[BEEF-vdW] geikielite (magnesium titanate) in R-3, No. 148: calculated band gap = 3.6 eV [observed: band gap = 3.7 eV (geikielite)]
[DD-r²SCANH] Er2CdS4 in Fd-3m, on the r2SCAN structure (remark: 4f levels left out): calculated band gap = 2.6 eV [observed: optical gap = 1.8 eV (spinel, approximate, optical absorption)]
[G0W0 from r²SCAN, plus r²SCAN's shift by spin-orbit coupling] Rb5Li6B11O22 in C2, No. 5, on the r2SCAN structure: calculated band gap = 7.8 eV
[r²SCAN0] KEuPSe4 in P2_1/m, No. 11, on the r2SCAN+rVV10 structure: calculated band gap = 2.6 eV [observed: band gap = 1.88 eV]